According to MACE-MPA-0 (machine-learned potential), Co3Pd (space group C2/m) has a mean atomic volume of 12 Å^3/atom.
At the DFT-PBE level, PtNiGe2 (space group P21/m) (-1% biaxial strain in the (001) plane) shows a mean atomic volume of 15 Å^3/atom.
Experimentally, NiSi2 (Fm-3m) has a volume of 13.17 Å³/atom (diffraction). According to DFT-r2SCAN, NiSi2 (space group Fm-3m) has a mean atomic volume of 13 Å^3/atom.
At the DFT (LDA) level, Ga2PAs (space group P3m1) shows a mean atomic volume of 21 Å^3/atom.
At the GFN1-xTB (tight binding) level, Sn2Si4CGe5 (space group Cm) (at a pressure of 6 GPa) (remark: doubtful: the cells may differ in a second way, such as a distortion that only some of them made, so their differences needn't come from the stated change) shows a mean atomic volume of 20 Å^3/atom.
At the MACE-MPA-0 (machine-learned potential) level, Sc2GeSiO7 (space group Cm) shows a mean atomic volume of 12 Å^3/atom.
At the revPBE level, WTiO4 (space group Cmmm) (-0.75% biaxial strain in the (001) plane) shows a mean atomic volume of 11 Å^3/atom.
According to PBE+U, SrGe2V2O8 (space group P-3c1) has a mean atomic volume of 16 Å^3/atom.
At the DFT-r2SCAN level, ordered Mg0.5Cd0.5SnS2 (space group Cmmm) (at a pressure of 6 GPa) shows a mean atomic volume of 20 Å^3/atom.
Measurements on unstrained MnSiN2 (Pna21) find a volume of 10.89 Å³/atom (diffraction). According to DFT-PBEsol, MnSiN2 (space group Cm) (uniaxially strained by -1.5% along [001]) has a mean atomic volume of 9 Å^3/atom.
At the PET-OMat-S (machine-learned potential) level, Na2Ni3P2Cl2 (space group C2/c) shows a mean atomic volume of 18 Å^3/atom.
At the DFT-PBE level, TiMoN2 (space group P3m1) shows a mean atomic volume of 10 Å^3/atom.
According to DFT-PBEsol, Ba2ScTaO6 (space group Pmm2) has a mean atomic volume of 14 Å^3/atom.
At the DFT-r2SCAN level, Be3MgO4 (space group I-42m) (biaxially strained by -0.5% in the (100) plane) shows a mean atomic volume of 8 Å^3/atom.
When LaOF (R-3m) is measured, the volume is 15.96 Å³/atom (diffraction). At the PET-OMAD-S+D3(BJ) (machine-learned potential) level, rhombohedral LaOF (space group R-3m) shows a mean atomic volume of 16 Å^3/atom.
In experiments on TiCu (P4/nmm) at ambient pressure, the volume is 14.22 Å³/atom (diffraction). At the EAM (force field) level, γ-TiCu (space group P4/nmm) (at 5 GPa) shows a mean atomic volume of 14 Å^3/atom.
According to DFT-PBE, Sr2MgWO6 (space group P4/mbm) (remark: doubtful) has a mean atomic volume of 13 Å^3/atom.
According to DFT-r2SCAN, Ta4Ru2N3 (space group C2/m) has a mean atomic volume of 13 Å^3/atom.
According to DFT-PBE, AgCu5Sn2 (space group Amm2) has a mean atomic volume of 16 Å^3/atom.
According to DFT-PBEsol, alpha-CsReO4 (space group I41/amd) has a mean atomic volume of 21 Å^3/atom.
At the DFT-PBEsol level, PtNi5Si3 (space group Amm2) (biaxially strained by -1.2% in the (001) plane) shows a mean atomic volume of 11 Å^3/atom.
As measured, Mg (P63/mmc) has a volume of 23.24 Å³/atom (diffraction). According to DFT-PBE, hcp Mg (space group P63/mmc) has a mean atomic volume of 23 Å^3/atom.
According to PBE+D3(BJ), TiMoS2Se2 (space group P3m1) has a mean atomic volume of 19 Å^3/atom.
In the lab, GeS (Pnma) shows a volume of 20.54 Å³/atom (diffraction). According to rev-vdW-DF2, orthorhombic GeS (space group Pnma) has a mean atomic volume of 21 Å^3/atom.